formula & symmetry & case & method & remark & result & lab value \\
\hline
yttrium hafnium nitride YHfN2 & R-3m & - & DFT-HSE06 & - & minimum optical phonon frequency ω_min at the Γ point (imaginary modes negative) 142.4 cm⁻¹ & - \\
Ag4Ta2AsPO12 & P1 & - & DFT-PBEsol & - & calculated band gap Eg 1.7 eV & - \\
W2CuCS2 & P3m1 & - & DFT-HSE06 & - & calculated band gap Eg 0.0 eV & - \\
zirconium germanate & I41/amd & under biaxial strain of +1% in the (001) plane & DFT-r2SCAN & without LO-TO splitting & highest-frequency Γ mode without LO–TO splitting 893 cm⁻¹ & unstrained ZrGeO4 (I41/a): highest zone-centre phonon = 802 cm⁻¹ (powder, Raman spectroscopy) \\
Ga5AlP3Sb3 & P3m1 & - & DFT-r2SCAN & - & density ρ 4.723 g cm⁻³; average distance from each atom to its closest neighbor 2.461 Å; unit-cell parameter a 4.101 Å; unit-cell parameter c 20.13 Å; average Sb-site bond length (4 nearest neighbors) 2.587 Å & - \\
SrPb2SiCl2 & Immm & - & r2SCAN+rVV10 & - & minimum optical phonon frequency ω_min at the Γ point (imaginary modes negative) 38.14 cm⁻¹ & - \\
SrPtSn2Si & I4mm & - & DFT-PBEsol & - & bulk modulus B 80 GPa & - \\
lanthanum iridium zinc boride LaIr2Zn2B & P4/mmm & - & MACE-MPA-0 (machine-learned potential) & without LO-TO splitting & highest-frequency Γ mode without LO–TO splitting 553 cm⁻¹ & - \\
AsTe3 & Pmmm & with the lattice vectors of SbTe3 & DFT-PBEsol & - & average distance from each atom to its closest neighbor 3.119 Å; average As-site bond length (6 nearest neighbors) 3.134 Å & - \\
W4SeS3Te4 & Pm & - & rVV10 & - & bulk modulus B 48 GPa & - \\
Hf6NbCr2In3 & Cmmm & - & DFT-PBEsol & - & polycrystalline longitudinal elastic wave velocity vl 4.158 km/s; speed of sound (shear waves, polycrystal) 2.204 km/s; Debye characteristic temperature from elastic data 274.2 K & - \\
ordered CdS0.375Se0.625 & R3m & - & HSEsol & - & atomic volume 27 Å3/atom & - \\
Ti3Mo3Ge2Si & P-62m & -2% uniaxial strain along [0001] & DFT-r2SCAN & - & atomic volume 15 Å3/atom & - \\
fcc iridium & Fm-3m & - & HSEsol & - & DOS near EF (about ±0.2 eV) 0.715 states/eV per atom; average band velocity magnitude at EF 9.604 10⁵ m/s & - \\
4Hb-tantalum disulfide & - & under biaxial strain of -0.75% in the (11-20) plane & DFT-r2SCAN & - & DOS near EF (about ±0.4 eV) 0.505 states/eV per atom & - \\
Ga2NSb & Pmc21 & P = 8 GPa & WC & - & DOS near EF (about ±0.2 eV) 0.190 states/eV per atom & - \\
gold zinc germanide Au4ZnGe2 & P4/mmm & - & DFT-HSE06 & doubtful: it includes the strain energy of another functional's geometry & ΔEf 0.0 eV atom⁻¹ & - \\
cadmium hafnium oxide Cd2HfO4 & C2/m & under biaxial strain of +1.5% in the (001) plane & DD-RSH-CAM & - & calculated lowest direct bandgap 4.298 eV & - \\
Sc-Ru-Rh-Ga compound ScRuRhGa & F-43m & - & DFT-PBEsol & - & atomic volume 15 Å3/atom & - \\
ZrTiMo & P3m1 & - & DFT-PBEsol & - & DOS near EF (about ±0.2 eV) 0.995 states/eV per atom; average band velocity magnitude at EF 2.818 10⁵ m/s; GH 33.21 GPa; VRH-averaged elastic modulus E 92.50 GPa; c11 187.2 GPa; c12 152.1 GPa & - \\
barium manganese antimonide BaMn2Sb2 & I4/mmm & under uniaxial strain of +1% in the [100] direction & MACE-MPA-0 (machine-learned potential) & not the ground state & strain energy per atom 0.434 meV per atom; axial stress under uniaxial loading (tensile positive) 0.535 GPa & - \\
GaPSiTe & P3m1 & - & r2SCAN+D3(BJ) & - & density ρ 4.297 g cm⁻³; average distance from each atom to its closest neighbor 2.416 Å; unit-cell parameter a 3.767 Å; unit-cell parameter c 8.062 Å; average Te-site bond length (3 nearest neighbors) 2.577 Å & - \\
BiAgSeS & P3m1 & with the lattice vectors of YAgSeS & AM05 & doubtful: the gap is so narrow that the bands may be crossed or inverted & calculated lowest direct bandgap 0.337 eV & - \\
ZnGa2SnN4 & I-4 & - & DFT (LDA) & - & atomic volume 12 Å3/atom & - \\